Simulation summary

crystal; symmetry; system; functional; result; measured
BaRh2F12; P-1; -; r²SCAN+D3(BJ); net magnetization 0.27 μB per atom; -
Hg₂GeTe₄; I4̄, no. 82; point defect In(Hg) (site 1 of 2), on 1 of 10 sublattice sites; r2SCAN meta-GGA; "calculated largest energy gap near the Fermi level 0.384 eV; calculated E_gap (HOMO-LUMO) 0.000 eV"; undoped Hg2GeTe4 (I-4): band gap = 0.4 eV (polycrystal, Goldsmid-Sharp estimate from the measured Seebeck maximum)
Ca₂NCl; P6₃/mmc, no. 194; neutral point defect V(N), 32-atom supercell, referenced to the pure elements; r2SCAN meta-GGA; E_form 4.48 eV; -
Hf2Ti2GeSi7; C2; As substituting for Ge, 1 in 4; r2SCAN meta-GGA; near-Fermi-level density of states (DOS, window half-width ≈ 0.4 eV) 0.300 states/eV per atom; -
Sc₂PtPd; Fm3̄m, no. 225; -; r2SCAN meta-GGA; unit-cell parameter a 6.573 angstrom; -
In2Te3; C2/m; -; DFT-LDA; average volume per atom 29.4 Å^3/atom; In2Te3 (F-43m): volume = 35.18 Å³/atom (diffraction)
InP; P4₂/mnm, no. 136; -; HSE06 hybrid DFT; formation energy -0.27 eV per atom; InP (F-43m): formation enthalpy = -88.7 kJ/mol (298 K)
Mg₆Ir₂Rh(0001); P3̄m1, no. 164; d_slab = 8.4 Å; r2SCAN meta-GGA; calculated electronic band gap 0.00 eV; -